At the DFT-LDA level, the ilmenite-type magnesium metagermanate(0001) surface (space group R-3) (13.9 Å film) shows a calculated lowest direct bandgap of 3.588 eV. As measured, bulk MgGeO3 (Pbca) has an optical gap of 5.68 eV (polycrystal, 295 K, diffuse reflectance).
According to SCAN, monoclinic GeSb2Te4 (GST124) (space group C2/m) has a calculated energy band gap of 0.00 eV.
According to DFT (PBE), the trigonal CrTiSe2(11-20) surface (space group P-3m1) (5.4 Å film) (remark: doubtful: it includes the strain energy of another functional's geometry) has a specific surface energy of 0.61 J/m².
According to DFT (PBE), fluorite MgF2 (space group Fm-3m) has a volume per atom of 10.3 Å³ per atom. In the lab, MgF2 (P42/mnm) shows a volume of 10.88 Å³/atom (diffraction).
According to DFT (PBE), galena (lead sulfide) has a volume per atom of 26.9 Å³ per atom. Experiment gives it a volume of 25.98 Å³/atom (200 K, diffraction).
At the DFT (PBE) level, TiZrN2 (space group R-3m) shows a lattice parameter a of 3.141 Å and a unit-cell edge length c of 15.29 Å.
According to DFT (PBE), the face-centered cubic iridium(110) surface (6.8 Å film) has a work function of 4.74 eV. Experiment gives it a work function of 5.42 eV (fcc, single crystal, (110) face, field emission retarding potential).
At the DFT (PBE) level, cubic TiTa3C4 (space group Pm-3m) shows a lattice parameter a of 4.443 Å.
According to DFT (r2SCAN), a Hg_In center in w-indium nitride (1 in 18) (remark: doubtful: the moment doesn't fit the electron count, so bands are partly filled on this k-mesh) has a total spin moment ms of the cell of 0.859 Bohr magnetons and a largest on-site spin moment of 0.143 Bohr magnetons.
At the DFT (PBEsol) level, a neutral V_Sn center (next to 6 S) in trigonal ordered SnPtS3.5Se0.5 (space group P3m1) (36-atom cell, from the pure elements) (remark: doubtful: it includes the strain energy of another functional's geometry) shows a formation energy of 4.76 eV.
At the SevenNet-0 (machine-learned potential) level, an As_Te center in orthorhombic ordered Hg0.5Zn0.5Se0.5Te0.5 (space group Pmm2) (1 in 8) shows a ΔE_sub of 0.58 eV.
According to LDA (VWN), the trigonal Cu2Pt(11-20) surface (space group P-3m1) (6.7 Å film) (remark: doubtful: it includes the strain energy of another functional's geometry) has a specific surface energy of 2.25 J/m².